We ran hybrid DFT (HSE06) on the (110) facet of rock-salt PbSe (slab thickness = 4.4 Å) and found that its computed direct gap Eg,dir is 2.373 eV. When bulk PbSe (rocksalt, Fm-3m) is measured, the smallest direct gap is 0.29 eV (300 K).

When the (010) surface of Sc5InN6 (Cmmm) (20.5 Å film) is calculated with DFT-PBE, the computed direct gap Eg,dir is 0.350 eV.

When the (101̄0) facet of InGa₂P₃ (P6₃mc, no. 186) (slab thickness = 10.2 Å) is calculated with AM05, the computed direct gap Eg,dir is 1.124 eV.

When a sheet of β-PbO (Pbcm) (1 layer) is calculated with HSEsol, the computed direct gap Eg,dir is 3.861 eV. Experiment gives bulk PbO (P4/nmm) a smallest direct gap of 2.84 eV (300 K, optical absorption).

We ran PBE0@PBE on chalcopyrite MgSiN2 (I-42d) and found that its computed direct gap Eg,dir is 5.614 eV. Measurements on MgSiN2 (Pna21) find a smallest direct gap of 6.35 eV (film, optical transmittance).

When the (10-10) surface of 4H-Ge (P63/mmc) (3.5 Å film, hydrogen-capped) is calculated with hybrid DFT (HSE06), the computed direct gap Eg,dir is 2.423 eV.

When a 2D sheet of AlOCl (Pmmn, no. 59) (1 monolayer) is calculated with HSE06@PBE, the computed direct gap Eg,dir is 7.532 eV.

We ran hybrid DFT (HSE06) on half-Heusler YAuSn (F-43m) and found that its computed direct gap Eg,dir is 1.455 eV.

We ran DFT-PBE on the (100) facet of MgSb₂O₆ (P4₂/mnm, no. 136) (slab thickness = 9.5 Å) and found that its computed direct gap Eg,dir is 1.554 eV. In experiments on bulk MgSb2O6 (P42/mnm), the band gap is 4.05 eV (powder, UV-vis diffuse reflectance).

We ran PBE+D3 on the (110) facet of ordered Sn₀.₅Ge₀.₅O₂ (I4₁md, no. 109) (slab thickness = 9.4 Å) and found that its computed direct gap Eg,dir is 1.363 eV.

We ran DFT (LDA) on the (001) facet of ordered Zr₀.₅Ti₀.₅O₂ (I4₁/a, no. 88) (slab thickness = 5.2 Å) and found that its computed direct gap Eg,dir is 3.175 eV. Experiment gives bulk Zr0.5Ti0.5O2 (alloy, Pbcn) a band gap of 3.65 eV (diffuse reflectance at room temperature).

We ran hybrid DFT (HSE06) on Bi₃SbTe₆ (Pm, no. 6) and found that its computed direct gap Eg,dir is 0.588 eV.

When a 2D sheet of PbSnO₂ (P4/nmm, no. 129) (N = 3 layers) is calculated with PBE+D3(BJ), the computed direct gap Eg,dir is 1.669 eV.

We ran DFT-PBEsol on the (112̄0) facet of ordered CdSe₀.₅Te₀.₅ (R3m, no. 160) (slab thickness = 6.7 Å) and found that its computed direct gap Eg,dir is 1.422 eV.

We ran PBE0@PBE on SnPtS₄ (P2/m, no. 10) and found that its computed direct gap Eg,dir is 2.284 eV.

When the (100) facet of ordered ZnSe₀.₂Te₀.₈ (I4̄, no. 82) (slab thickness = 14.2 Å) is calculated with HSE06@PBE, the computed direct gap Eg,dir is 2.055 eV.

We ran PBE+D3(BJ) on ordered GaP₀.₅As₀.₅ (Pmn2₁, no. 31) and found that its computed direct gap Eg,dir is 0.797 eV. Experimentally, GaP0.5As0.5 (alloy, F-43m) has a smallest direct gap of 2.04 eV (polycrystal, 1e+17 carriers per cm³, 300 K, electroreflectance).

When GeSc₂SeTe₃ (Imm2, no. 44) is calculated with hybrid DFT (HSE06), the computed direct gap Eg,dir is 1.050 eV.

We ran HSE06@PBE on the (100) facet of ordered Ga₀.₈Al₀.₂As (I4̄, no. 82) (slab thickness = 18.0 Å) and found that its computed direct gap Eg,dir is 1.600 eV. As measured, Ga0.8Al0.2As (alloy, F-43m) has a band gap of 1.7 eV (film, host layers of quantum well solar cell).

We ran HSE06@PBE on the (100) facet of BaCa₂As₂ (Cmc2₁, no. 36) (slab thickness = 4.6 Å) and found that its computed direct gap Eg,dir is 1.269 eV.

We ran hybrid DFT (HSE06) on the (112̄0) facet of LiScTe₂ (R3m, no. 160) (slab thickness = 4.6 Å) and found that its computed direct gap Eg,dir is 2.626 eV.

We ran vdW-DF2 on the (010) surface of ZnAs (Pbca) (7.3 Å film) and found that its computed direct gap Eg,dir is 1.220 eV.

We ran PBE0@PBE on the (110) facet of schiavinatoite (BNbO₄) (slab thickness = 4.4 Å) and found that its computed direct gap Eg,dir is 5.243 eV.

When ordered Hf₀.₈Ti₀.₂Se₂ (C2/m, no. 12) is calculated with DFT (LDA) (remark: doubtful: the gap is so narrow that the bands may be crossed or inverted), the computed direct gap Eg,dir is 0.034 eV.